First-principles data

chalcopyrite AgAlS2 (space group I-42d), on the r2SCAN structure | GLLB-SC | computed direct gap Eg^dir: 3.76 eV; vs measured: band gap = 3.13 eV (single crystal, room-temperature gap)
tetragonal Pb2CsBr5 | revTPSS | unit-cell edge length a: 8.469 Å | unit cell dimension c: 15.854 Å; vs measured: a = 8.48, c = 15.25 Å (body-centered tetragonal, 300 K)